First-principles data

With MS-B86bl, we obtain for CuNb (P4/nmm) a density of states within about 0.2 eV of the Fermi level of 0.963 states/eV per atom and a mean Fermi velocity of 2.917 10⁵ m/s.
Calculations on Nb3Ga2 (P4/mbm) (on the lattice of Hf3Ga2) with DFT-LDA yield a computed band gap of 0.0 eV.
As measured, unstrained RhSb2 (P21/c) has a volume of 21.58 Å³/atom (diffraction). Calculations on RhSb2 (P21/c) (-2.4% uniaxial strain along [100]) with PET-MAD-S 1.6 (machine-learned potential) yield a volume of 22 Å³ per atom.
Calculations on FeCoPdNi (P2/m) (+0.5% biaxial strain in the (001) plane) with LAK (remark: doubtful: the run may have ended in a false, metastable or unconverged electronic or spin state) yield a density of states within about 0.2 eV of the Fermi level of 0.629 states/eV per atom, a mean Fermi velocity of 4.177 10⁵ m/s, a spin polarisation near the Fermi level of -60.37 % and a largest spin moment on one atom of 3.152 μB.